Computed values

tetragonal GdCoAgB$_{2}$ in I$\bar{4}$m2 | PBEsol | cell length a: 3.713 angstrom | c: 9.083 angstrom | theoretical density: 9.166 g/cc | mean NN distance: 2.186 angstrom | shortest Ag–neighbor distance in the first coordination shell: 2.319 angstrom | maximum first-shell bond length around silver: 2.319 angstrom
monoclinic lithium tellurite (Li$_{2}$TeO$_{3}$) in Cc, under biaxial strain of -1% in the (100) plane | LDA | cell length a: 5.417 angstrom | cell length b: 9.159 angstrom | c: 6.046 angstrom | theoretical density: 4.522 g/cc | mean NN distance: 1.906 angstrom | shortest O–neighbor distance in the first coordination shell: 1.883 angstrom
K3NbO8 in I-42m, +1% biaxial strain in the (110) plane | PBEsol | cell length a: 6.797 angstrom | c: 7.842 angstrom | theoretical density: 3.101 g/cc | mean NN distance: 1.829 angstrom | shortest O–neighbor distance in the first coordination shell: 1.488 angstrom | maximum first-shell bond length around oxygen: 1.488 angstrom [experimental value: unstrained K3NbO8 (I-42m): a = 6.803 Å (powder X-ray diffraction)]
alpha-cobaltous sulfate, under biaxial strain of +1.2% in the (100) plane | r²SCAN | cell length a: 5.147 angstrom | cell length b: 7.954 angstrom | c: 6.577 angstrom | theoretical density: 3.824 g/cc | mean NN distance: 1.562 angstrom | shortest S–neighbor distance in the first coordination shell: 1.459 angstrom [experimental value: CoSO4 (Cmcm): a = 5.198 Å (298 K, powder X-ray diffraction, on the paper's own axes); unstrained CoSO4 (α, Cmcm): density 3.86 g/cm³ (298 K, crystallographic)]
cubic MgLu in Pm$\bar{3}$m | LDA | cell length a: 3.615 angstrom | theoretical density: 7.002 g/cc | mean NN distance: 3.131 angstrom [experimental value: a = 3.727 Å (diffraction)]
calcite-type vanadium(III) borate, under biaxial strain of +1.2% in the (0001) plane | PBEsol | cell length a: 4.653 angstrom | c: 14.20 angstrom | theoretical density: 4.108 g/cc | mean NN distance: 1.515 angstrom | shortest O–neighbor distance in the first coordination shell: 1.389 angstrom | maximum first-shell bond length around oxygen: 1.389 angstrom [experimental value: unstrained VBO3 (R-3c): a = 4.573, c = 14.32 Å (diffraction)]
rutile germanium(IV) oxide in P4$_{2}$/mnm, 2.5 GPa | PBEsol | cell length a: 4.406 angstrom | c: 2.882 angstrom | theoretical density: 6.211 g/cc | mean NN distance: 1.881 angstrom [experimental value: GeO2 (P42/mnm) at ambient pressure: a = 4.397, c = 2.863 Å (diffraction); GeO2 (tetragonal, P42/mnm) at ambient pressure: density 6.24 g/cm³]
tetragonal PFeO$_{3}$ in P4mm, 5 GPa | PBEsol | cell length a: 3.335 angstrom | c: 4.840 angstrom | theoretical density: 4.159 g/cc | mean NN distance: 1.838 angstrom | average distance from the Fe site to its 5 nearest neighbors: 1.937 angstrom
monoclinic Cd$_{3}$STe$_{2}$ in Cm, under biaxial strain of +2.4% in the (001) plane | r²SCAN | cell length a: 19.89 angstrom | cell length b: 4.590 angstrom | c: 8.814 angstrom | theoretical density: 5.306 g/cc | mean NN distance: 2.688 angstrom | shortest S–neighbor distance in the first coordination shell: 2.569 angstrom
trigonal PdNiIn$_{3}$ in P3m1, ε_[11$\bar{2}$0] = -0.75%, uniaxial | PBEsol | cell length a: 4.443 angstrom | c: 5.433 angstrom | theoretical density: 9.163 g/cc | mean NN distance: 2.679 angstrom | shortest Ni–neighbor distance in the first coordination shell: 2.634 angstrom | maximum first-shell bond length around nickel: 3.030 angstrom
monoclinic V$_{4}$CdO$_{8}$ in C2/m | PBE+U | cell length a: 10.51 angstrom | cell length b: 5.923 angstrom | c: 6.568 angstrom | β angle of the conventional unit cell: 122.7 degrees
trigonal MoSeTe in P3m1, under biaxial strain of +0.75% in the (0001) plane | PBE+D3(BJ) | cell length a: 3.410 angstrom | c: 26.34 angstrom | theoretical density: 7.573 g/cc | mean NN distance: 2.616 angstrom | shortest Mo–neighbor distance in the first coordination shell: 2.546 angstrom | maximum first-shell bond length around molybdenum: 2.712 angstrom
rhombohedral ordered In$_{0.5}$Ga$_{0.5}$AlO$_{3}$ in R3, ε_[0001] = -1.6%, uniaxial | PBE | cell length a: 5.071 angstrom | c: 13.52 angstrom | theoretical density: 5.537 g/cc | mean NN distance: 1.926 angstrom | shortest Ga–neighbor distance in the first coordination shell: 1.949 angstrom | maximum first-shell bond length around gallium: 2.153 angstrom
Ru2CoCu in Pmmm, +3% biaxial strain in the (001) plane | PBEsol (remark: doubtful) | cell length a: 2.642 angstrom | cell length b: 3.783 angstrom | c: 4.979 angstrom | theoretical density: 10.83 g/cc | mean NN distance: 2.480 angstrom | shortest Co–neighbor distance in the first coordination shell: 2.489 angstrom
monoclinic RuCo$_{5}$Ni$_{2}$Al$_{18}$ in Cm | PBE | cell length a: 12.28 angstrom | cell length b: 4.052 angstrom | c: 15.36 angstrom | β angle of the conventional unit cell: 106.2 degrees
tetragonal Hf$_{3}$NbO$_{8}$ in P$\bar{4}$m2, under biaxial strain of +2% in the (001) plane | PBE | cell length a: 3.667 angstrom | c: 10.35 angstrom | theoretical density: 9.027 g/cc | mean NN distance: 2.083 angstrom | shortest Hf–neighbor distance in the first coordination shell: 2.088 angstrom | maximum first-shell bond length around hafnium: 2.088 angstrom
orthorhombic GaB$_{3}$N$_{2}$As$_{2}$ in Pmm2 | rVV10 | cell length a: 3.184 angstrom | cell length b: 6.660 angstrom | c: 5.540 angstrom | theoretical density: 3.958 g/cc | mean NN distance: 1.646 angstrom
tetragonal LaNi$_{2}$Ge$_{2}$ in I4/mmm | PBEsol | cell length a: 4.157 angstrom | c: 9.790 angstrom | theoretical density: 7.883 g/cc | mean NN distance: 2.534 angstrom [experimental value: a = 4.186, c = 9.904 Å (ThCr2Si2-type body-centred tetragonal, 300 K, powder XRD)]
orthorhombic Ti$_{2}$W$_{5}$ in Fmmm, ε_[100] = -1%, uniaxial | PBEsol | cell length a: 3.115 angstrom | cell length b: 4.496 angstrom | c: 31.22 angstrom | theoretical density: 15.42 g/cc | mean NN distance: 2.712 angstrom | shortest Ti–neighbor distance in the first coordination shell: 2.726 angstrom
trigonal ordered Sn$_{0.125}$Ge$_{0.875}$ in P3m1 | PBEsol | cell length a: 4.088 angstrom | c: 13.44 angstrom | theoretical density: 5.353 g/cc | mean NN distance: 2.481 angstrom
CoNi2Si6 in I4/mmm | PBE | cell length a: 3.819 angstrom | c: 16.19 angstrom | theoretical density: 4.848 g/cc | mean NN distance: 2.325 angstrom | shortest Co–neighbor distance in the first coordination shell: 2.321 angstrom | maximum first-shell bond length around cobalt: 2.321 angstrom
orthorhombic ordered NbW$_{0.5}$Mo$_{0.5}$ in Pmm2 | PBE | cell length a: 3.228 angstrom | cell length b: 4.566 angstrom | c: 9.168 angstrom | theoretical density: 11.44 g/cc | mean NN distance: 2.775 angstrom | shortest W–neighbor distance in the first coordination shell: 2.786 angstrom
trigonal Si$_{3}$CSn$_{2}$ in P3m1 | r²SCAN | cell length a: 3.878 angstrom | c: 9.644 angstrom | theoretical density: 4.412 g/cc | mean NN distance: 2.216 angstrom | shortest C–neighbor distance in the first coordination shell: 1.900 angstrom | maximum first-shell bond length around carbon: 1.900 angstrom
monoclinic Ru$_{5}$Cu$_{2}$Al$_{3}$ in P2/m, 15 GPa | PBEsol | cell length a: 6.478 angstrom | cell length b: 2.904 angstrom | c: 6.491 angstrom | theoretical density: 9.699 g/cc | mean NN distance: 2.499 angstrom | shortest Ru–neighbor distance in the first coordination shell: 2.494 angstrom